Within DFT-HSE06, rhombohedral CaMgS2O8 [R-3] is found to have a calculated band gap of 8.22 eV.
orthorhombic SnGeSi [Imm2] was studied in DFT-PBEsol, where its volume equals 25.4 Å³/atom.
monoclinic MoP2 [C2/m] (under an applied pressure of 3 GPa) was studied in SevenNet-l3i5 (machine-learned potential) (remark: without LO-TO splitting), where its top optical phonon equals 425 cm-1.
Within HISS, Ge2AlTaO6 [Pmm2] is found to have a calculated smallest direct gap of 3.984 eV and a hole mass (harmonic mean over directions) of 0.640 m_e.
Within r2SCAN+SOC, trigonal Hf3TiAl2C2 [P3m1] is found to have a density of states within about 0.2 eV of the Fermi level of 0.296 states/eV per atom.
Cs2NaTa3O9 [P-3m1] was studied in DFT-r2SCAN, where its mean electron mass equals 0.43 m_e.
cubic Zr6CdAg [Pm-3] was studied in DFT-PBEsol, where its density of states within about 0.2 eV of the Fermi level equals 1.138 states/eV per atom, its shear modulus (Hill average) equals 50.30 GPa, its Young's modulus (Hill average) equals 130.6 GPa, its elastic constant C11 equals 204.7 GPa, its elastic constant C12 equals 59.65 GPa and its elastic constant C44 equals 39.23 GPa.
Within SOGGA, tetragonal CuAlSe2 [P42/m] is found to have a lowest optical phonon at the zone centre (negative if imaginary) of 33.85 cm⁻¹.
Within N12, orthorhombic MgHg2Se2Te [Imm2] is found to have a volume of 30.3 Å³/atom.
Zr3SnO [Pm-3m] was studied in AM05+SOC, where its density of states within about 0.2 eV of the Fermi level equals 1.420 states/eV per atom.
tetragonal NiPt5Co2 [I4/mmm] was studied in vdW-DF-cx (remark: doubtful: it includes the strain energy of another functional's geometry), where its energy of formation equals -0.04 eV/atom.
trigonal Sr3SeTe2 [P-3m1] was studied in MACE-MPA-0 (machine-learned potential), where its energy of formation equals -1.86 eV/atom.
orthorhombic TiTaSi2 [Pmc21] was studied in PET-OMat-S (machine-learned potential), where its bulk modulus equals 174 GPa.
rhombohedral Mg2Hg2Zn3Te7 [R3m] was studied in DFT-HSE06 (remark: without LO-TO splitting), where its top optical phonon equals 281 cm-1.
Within DFT (LDA), orthorhombic Li2SnO3 [Cmmm] (under uniaxial strain of +1.2% in the [100] direction) is found to have a volume of 10.4 Å³/atom.
Within PET-MAD-S 1.6 (machine-learned potential), rhombohedral Sr4N2HCl [R-3m] is found to have a lowest optical phonon at the zone centre (negative if imaginary) of 48.95 cm⁻¹.
LaMoN3 [Pmc21] was studied in DFT-PBEsol (remark: doubtful: it relaxed to a cell whose proportions differ from the given one's by over 8%), where its mean electron mass equals 0.40 m_e.
Within DFT-r2SCAN, ZrV2CN2 [Imm2] is found to have an energy of formation of -1.12 eV/atom.
orthorhombic Ti3B4 [Immm] was studied in WC, where its density of states within about 0.2 eV of the Fermi level equals 0.352 states/eV per atom.
rhombohedral Ba2SrSi6 [R-3] was studied in rSCAN, where its density of states within about 0.4 eV of the Fermi level equals 0.250 states/eV per atom.
low-pressure Mg3BN3 was studied in rSCAN, where its volume equals 12.3 Å³/atom. In the lab, it shows a volume of 12.46 Å³/atom (diffraction).
cubic Mg3HgTe4 [P-43m] (under uniaxial strain of +3% in the [001] direction) was studied in AM05, where its volume equals 34.2 Å³/atom.
Within DFT-PBEsol, fcc Pt is found to have an electron-phonon coupling constant λ of 0.529 and an electrons' mean free path at 300 K of 5.948 nm. Experiment gives it an electron–phonon coupling constant of 0.6 (empirical, from tunnelling, Tc and specific heat).
Within DFT-PBEsol, tetragonal KCuC2 [P4/mmm] is found to have a bulk modulus of 35 GPa.
MgZrIrCo [F-43m] (-1.5% biaxial strain in the (110) plane) was studied in DFT-PBEsol, where its volume equals 14.9 Å³/atom.
Within OFR2, tetragonal CuSi2 [P4/mmm] is found to have a density of states within about 0.2 eV of the Fermi level of 0.314 states/eV per atom and a mean Fermi velocity of 11.74 10⁵ m/s.
Within DFT-r2SCAN, Li2RaGeSe4 [I-42m] (-0.8% biaxial strain in the (001) plane) is found to have a lowest optical phonon at the zone centre (negative if imaginary) of 55.25 cm⁻¹.
Within DFT-HSE06, rhombohedral AuMnS2 [R-3m] (lattice parameters set to AuCoS2 values) (remark: doubtful: the cells may be in different spin or electronic states, so their differences needn't come from the stated change) is found to have a lowest optical phonon at the zone centre (negative if imaginary) of 88.48 cm⁻¹.
Within MS-B86bl, trigonal RhCuAl4 [P3m1] is found to have a density of states within about 0.2 eV of the Fermi level of 0.387 states/eV per atom.
Within DFT-PBEsol, cubic Rb2NaMgF6 [Fm-3m] is found to have a bulk modulus of 40 GPa.
Within DFT-HSE06, rock-salt BaO [Fm-3m] (-1.2% biaxial strain in the (001) plane) is found to have a calculated band gap of 3.17 eV. Experimentally, unstrained BaO (rocksalt, Fm-3m) has a band gap of 4.0 eV.
orthorhombic GeSi4C [Imm2] was studied in PET-OMat-S (machine-learned potential) (remark: without LO-TO splitting), where its top optical phonon equals 573 cm-1.